DFT results

| Crystal | Symmetry | System | Method | Remark | Maximum zone-center phonon frequency (no LO-TO splitting) [1/cm] | expt. |
|---|---|---|---|---|---|---|
| MgLa₆Al intermetallic | P4/mmm, #123 | - | PBEsol | without LO-TO splitting | 188 | - |
| GeSi7 | Cm | at 1 GPa | Tersoff (force field) | without LO-TO splitting | 537 | - |
| CsKO (cesium potassium oxide) | F4̄3m, #216 | +0.8% isotropic strain within the (111) plane | LDA | without LO-TO splitting | 201 | - |
| CsCl-type CaTl | Pm3̄m, #221 | - | PET-OMat-S (machine-learned potential) | without LO-TO splitting | 118 | - |
| NbAs (niobium arsenide) | I4₁md, #109 | uniaxial [001] strain of +1.2% | PBEsol | doubtful: the k-mesh, or the interpolation on it, may be too coarse; without LO-TO splitting | 271 | NbAs (I41md): highest zone-centre phonon 268 cm⁻¹ (at room temperature, by Raman spectroscopy, on a single crystal) |
| CaOsO₃ (calcium osmium oxide) | I4/mcm, #140 | - | PBE | without LO-TO splitting | 813 | - |
| half-Heusler TaFeSb | - | +3% axial strain along [110] at fixed cross-section | PBE | without LO-TO splitting | 258 | - |
| cooperite (PtS) | - | +3% isotropic strain within the (100) plane | PBEsol | without LO-TO splitting | 437 | - |